Q: What does DFT (PBEsol) give for Mg3Ru2Ag (P4/mmm)?
A: The volume is 15.9 Å^3/atom.

Task: estimate the LDA (VWN) result for 3R-niobium disulfide (ε_biax = -1% in the (0001) plane).
Answer: density of electronic states g(E) within roughly 0.2 eV on either side of the Fermi level 0.902 states/eV per atom and mean Fermi speed 2.360 10⁵ m/s

Task: estimate the r2SCAN meta-GGA result for MnCrB2 (Amm2) (on the lattice of WCrB2) (remark: without LO-TO splitting).
Answer: top zone-centre optical mode 707 cm-1

Task: estimate the revTPSS result for ScZrRuZn (F-43m).
Answer: formation energy from the elements -0.42 eV per atom

Task: estimate the DSH result for Ca2H2O2ClBr (P3m1).
Answer: calculated smallest valence-to-conduction band gap at the same k-point 7.397 eV

Q: What does OFR2 give for Zn2Cu (P4/nmm)?
A: The density of electronic states g(E) within roughly 0.2 eV on either side of the Fermi level is 0.215 states/eV per atom.

Q: What does r2SCAN meta-GGA give for ordered K₂S₀.₅Te₀.₅ (R-3m) (remark: doubtful: two programs disagree under PBEsol)?
A: The reciprocal of the direction-averaged inverse hole effective mass is 2.118 mₑ.

Task: estimate the r2SCAN meta-GGA result for La₂Al₂S (R-3m).
Answer: density 4.686 g/cm^3, average distance from each atom to its closest neighbor 2.821 angstrom, lattice parameter along the a axis 4.351 angstrom, unit cell dimension c 23.59 angstrom and mean distance d_avg of the 6 nearest atoms from the S site 3.015 angstrom

Q: What does DFT (PBEsol) give for K₂ZnSe₂ (Immm)?
A: The volume is 27.6 Å^3/atom.

Q: What does PBEsol+DMFT give for V₂In (I4/mmm) (+1.5% uniaxial deformation along [001])?
A: The calculated band gap E_g is 0.00 eV.

Task: estimate the SevenNet-l3i5 (machine-learned potential) result for InGa3PSb2As (Pmm2) (-3% uniaxial strain along [001], other dimensions held).
Answer: lowest optical phonon frequency at Γ (imaginary shown as negative) 56.87 cm-1

As measured, PbO (Pbcm) has a volume of 19.22 Å³/atom (diffraction).
Q: What does r2SCAN+rVV10 give for β-lead(II) oxide?
A: The volume is 19.2 Å^3/atom.

Q: What does DFT (PBEsol) give for Rb₃I₂Cl (Cmcm)?
A: The effective mass of electrons is 0.35 mₑ.

Q: What does PET-OMat-S (machine-learned potential) give for ZrPdPt₇ (Fmm2)?
A: The bulk modulus K is 219 GPa.

Task: estimate the r2SCAN meta-GGA result for TiTa₂C₂ (Immm).
Answer: density of electronic states g(E) within roughly 0.4 eV on either side of the Fermi level 0.442 states/eV per atom

Task: estimate the PBEsol+DMFT result for VPbO₂ (R-3m).
Answer: largest long-lived d-shell local moment in the paramagnetic state 1.945 μB and maximum instantaneous local moment of a d shell 2.157 μB